compound, symmetry, system, measured, method, remark, result
AgScSiSe4, I-4, -, -, DFT-HSE06, -, calculated direct band gap 2.720 eV; direction-averaged hole mass mh (harmonic mean) 1.647 m0
SrVO2, C2/m, -, -, DFT-HSE06, -, maximum spin magnetic moment on a single atom 2.384 μB
TaSbAs, P1, -, -, DFT-r2SCAN, -, density of states within about 0.4 eV of the Fermi energy 0.125 states/eV per atom; ΔE_mix vs. C2/m TaAs₂ and C2/m TaSb₂ 36.80 meV/atom
PbSr₂Se₃, P-3m1, -, -, DFT (LDA), -, average volume per atom 28.5 Å³/atom
Y2ZrCu3, P-3m1, -, -, N12, -, average volume per atom 19.3 Å³/atom
Pd₂AuMg, P4/mmm, -, -, DFT-HSE06, -, calculated energy band gap 0.00 eV
Zn₄Cd₂SOTe₄, C2, -, -, DFT-r2SCAN, without LO-TO splitting, highest Γ-point phonon frequency 368 cm^-1
ordered Al₁.₇₅In₀.₂₅O₃, Pm, -, -, r2SCAN+rVV10, -, direction-averaged hole mass mh (harmonic mean) 3.288 m0
InScS₂, R-3m, under biaxial strain of -1.5% in the (0001) plane, -, DFT-HSE06, -, calculated energy band gap 0.76 eV
ordered Ta₂Ge₀.₅Si₀.₅N, P-6m2, -, -, DFT-HSE06, -, calculated energy band gap 0.00 eV
ReB₂, R-3m, under biaxial strain of +1.6% in the (10-10) plane, unstrained ReB2 (P63/mmc): volume 9.08 Å³/atom (diffraction), DFT-PBEsol, -, average volume per atom 9.0 Å³/atom
OsSi2, Fm-3m, -, OsSi2 (Cmce): formation enthalpy -24.6 kcal/mol (298 K), SCAN, -, formation energy per atom -0.14 eV per atom
Ga₂BAlN₃P, Pm, -, -, DFT-r2SCAN, -, electron effective mass 0.25 m0
SnCdO₃, P2₁/m, uniaxial strain ∥ [010]: -2.25%, unstrained SnCdO3 (perovskite): band gap 3.0 eV, DFT-PBEsol, -, calculated energy band gap 0.83 eV
ordered Zn₀.₅Hg₀.₅S₀.₂₅Se₀.₇₅, P3m1, -, -, DFT-r2SCAN, -, lowest zone-centre optic mode frequency (negative when imaginary) 22.27 cm^-1
ordered In₀.₇₅Al₀.₂₅N, R3m, -, -, HISS, -, average volume per atom 13.9 Å³/atom